Simulation summary

According to DFT-PBEsol, CuAu-ordered InGaP2 has a V/N of 22.6 A^3/atom. According to DFT-PBE, a neutral Te-on-Pb antisite in a sheet of PbSiCTe (36-atom cell, from the pure elements) (remark: doubtful: it includes the strain energy of another functional's geometry) has an E_f of -0.07 eV. According to DFT-PBEsol, GaBBi2 (space group #156) has an average DOS within approximately ±0.4 eV of the Fermi level of 0.243 states/eV per atom. According to HSE06@PBE, a (10-10)-oriented surface of 4H-carborundum (space group #186) (8.0 Å film, hydrogen-capped) has an electron affinity χ of 1.87 eV. Experimentally, ZrO2 (P21/c) has a volume of 11.74 Å³/atom (diffraction). At the DFT-PBEsol level, ZrO2 (space group Pnma) shows a V/N of 21.0 A^3/atom. According to DFT-PBEsol, a neutral Ni-site vacancy (VNi) in PdNi (space group #187) (36-atom cell, Ni-rich) has an E_f of 1.09 eV. At the vdW-DF-cx level, ZrPdSn (space group F-43m) (remark: doubtful: it includes the strain energy of another functional's geometry) shows a formation energy per atom of -0.82 eV/atom. As measured, BiSbSe2Te (alloy, R-3m) has a band gap of 0.26 eV (5 K, onset of infrared transmittance). According to PBE0@PBE, BiSbSe2Te (space group C2/m) has a calculated direct band gap of 1.073 eV. At the r2SCAN+rVV10 level, a neutral C vacancy (site 1 of 2) in graphite (C) (space group P63/mmc) (48-atom cell, from the pure elements) (remark: doubtful: it includes the strain energy of another functional's geometry) shows an E_f of 8.40 eV. At the DFT-PBEsol level, the (11-20) surface of In2PSb (space group R3m) (6.6 Å film) shows an electron affinity χ of 4.62 eV. At the DFT-PBE level, TiPdSi2 (space group #26) shows an average DOS within approximately ±0.4 eV of the Fermi level of 0.474 states/eV per atom. At the PET-MAD-S 1.6 (machine-learned potential) level, substitutional Hf on the Ta site (HfTa) in hexagonal tantalum diboride (under +0.75% of biaxial strain in the (0001) plane, 1 in 8) shows a substitution energy of -1.37 eV. At the DFT-PBEsol level, a neutral C-site vacancy (VC) in TaNbC (space group #156) (27-atom cell, from the pure elements) shows an E_f of 3.02 eV. At the PBE0@PBE level, neutral interstitial Sn (Sn_i) in MgSnO2 (space group #6) (24-atom cell) shows a calculated widest DOS gap near the Fermi level EF of 1.612 eV and a calculated HOMO-LUMO energy gap ΔEHL of 1.612 eV. At the DFT-PBE level, a neutral Se-site vacancy (VSe) in Hf2S3Se (space group #156) (24-atom cell) shows a total spin magnetic moment of the cell of 0.000 μ_B and a maximum local spin moment of 0.000 μ_B. At the hybrid DFT (HSE06) level, a sheet of CrGaS2Br2 (space group Pmm2) (1 layer) shows a maximum local spin moment of 3.068 μ_B. According to DFT-PBEsol, MgZnGe2O6 (space group #146) has a calculated energy band gap of 2.96 eV. At the DFT-PBE level, substitutional Hg on the Ga site (HgGa) (site 3 of 5) in Ga5AlP4As2 (space group #156) (1 in 15) shows an a of 3.964 Å, a lattice parameter c of 19.69 Å, a mean distance between the dopant and its 4 nearest neighbours of 2.564 Å and a volumetric strain based on volume per atom of 1.041 %. At the DFT (r2SCAN) level, ZnCdAl4Se8 (space group #5) shows an average nearest-neighbor distance around Cd (CN = 4) of 2.636 Å and an average nearest-neighbor distance around Zn (CN = 4) of 2.493 Å. According to HSE06@PBE, a neutral O-site vacancy (VO) (site 5 of 6) in La3YO6 (space group #156) (30-atom cell) has a calculated widest DOS gap near the Fermi level EF of 3.780 eV and a calculated HOMO-LUMO energy gap ΔEHL of 1.379 eV. Experiment gives Pt5InP (P4/mmm) a = 3.95, c = 6.981 Å (powder, Rietveld refinement). At the DFT-PBE level, Pt5InP (space group P4/mmm) shows an a of 3.995 Å and a lattice parameter c of 7.077 Å. At the PBE+D3(BJ) level, AlCl3 (aluminum trichloride) (space group #12) shows an average layer spacing d_avg of 5.811 Å. According to DFT-PBE, Co substituting for Fe in bcc Fe (space group Im-3m) (1 in 32) has a substitution energy of -0.10 eV. According to DFT-PBE, substitutional C on the N site (CN) in Zr2AlN MAX phase (1 in 8) has an a of 3.262 Å, a lattice parameter c of 14.43 Å, a mean distance between the dopant and its 6 nearest neighbours of 2.280 Å and a volumetric strain based on volume per atom of 0.596 %. At the DFT-PBEsol level, ScHf2Zr2AlN2 (space group P3m1) shows an average DOS within approximately ±0.4 eV of the Fermi level of 0.664 states/eV per atom and an enthalpy of mixing ΔH_mix from the P-6m2 end members ScHf4AlN2 and ScZr4AlN2 of -1.373 meV atom⁻¹. At the DFT (LDA) level, a sheet of r-boron nitride (3 layers) shows a cleavage energy Ecl of 0.33 J m⁻². According to DFT-PBEsol, a (101)-oriented surface of KInTe2 (space group #140) (8.3 Å film) has an E_vac − E_VBM of 4.72 eV. According to rev-vdW-DF2, a sheet of Ge2Si (space group #139) (2 layers) has a work function Φ of 4.73 eV. According to PW91, the (10-10) surface of Al2InGa3Sb6 (space group P31m) (13.1 Å film) has a calculated energy band gap of 0.81 eV. According to DFT (r2SCAN), Ag3Cu3Sn2 (space group #6) has a formation energy per atom of 0.08 eV/atom. According to DFT-PBE, Ni2GaBi (space group #31) (remark: doubtful: the k-mesh, or the interpolation on it, may be too coarse) has an average DOS within approximately ±0.2 eV of the Fermi level of 0.592 states/eV per atom. At the DFT (LDA) level, PbSiGe2 (space group #8) shows an average DOS within approximately ±0.4 eV of the Fermi level of 0.084 states/eV per atom.